Formula	Symmetry	Case	experiment	Functional	Cell volume per atom [Å3/atom]
PdIn	Pm-3m	-3% biaxial strain in the (111) plane	-	DFT-PBEsol	16.7
C20H10N2	P-1	-	volume 10.24 Å³/atom (100 K, diffraction)	PBEsol+D3	9.4
ordered Ba0.5Ca0.5Rh2In	P2/m	+2.4% biaxial strain in the (001) plane	-	PET-OMat-S (machine-learned potential)	25.7
Ga2Al4P3Sb3	P-4m2	P-4m2 order with 44% unlike pairs	-	DFT-r2SCAN	24.6
In2Al4N3As3	P3m1	-	-	DFT-r2SCAN	17.8
Ta2MoO8	Cmm2	-	-	MS2	13.8
ordered Cs0.5Na0.5Br	P4/nmm	-	-	DFT-r2SCAN	38.4
Nb6MoRh	Pmmm	-	-	DFT-r2SCAN	17.1
V3In	Cmcm	-	-	DFT-r2SCAN	15.2
NbNi2	Fd-3m	-1.6% biaxial strain in the (001) plane	-	DFT-PBEsol	12.3
chalcopyrite CuBSe2	I-42d	-0.5% biaxial strain in the (100) plane	-	DFT-HSE06	16.9
NiAs-type NbS	-	-	volume 15.42 Å³/atom (diffraction)	HSE12	15.2
La2Ni2Ag	Cmmm	-	-	MACE-MPA-0 (machine-learned potential)	22.4
ScPtAuCu	Pmmm	+1.5% biaxial strain in the (001) plane	-	DFT-PBEsol	15.6
ordered In0.25Ga0.375Al0.375P	P3m1	-	-	DFT-HSE06	21.7
KLa2NbO6	R3	-	-	DFT-PBEsol	15.9
MoCr3Al2C2	P3m1	+0.5% biaxial strain in the (10-10) plane	-	DFT-PBEsol	11.5
La2AgSi	Fm-3m	-	-	optB86b-vdW	26.0
Mg2RhIn	Cmcm	-	-	DFT-r2SCAN	17.6
alpha-rhombohedral B	-	-	volume 7.32 Å³/atom (diffraction)	MACE-MPA-0 (machine-learned potential)	7.2
VCrIr6	P4/mmm	-	-	MACE-MPA-0 (machine-learned potential)	14.1
Sb2InSn	P4/mmm	-1% biaxial strain in the (001) plane	-	PBEsol+D3(BJ)-ATM+SOC	26.3
BaMg5Cd2	Immm	-	-	DFT-r2SCAN	27.2
ordered FeTe0.5Se0.5S	Pm	at 12 GPa	-	rMS-RPBEl	15.0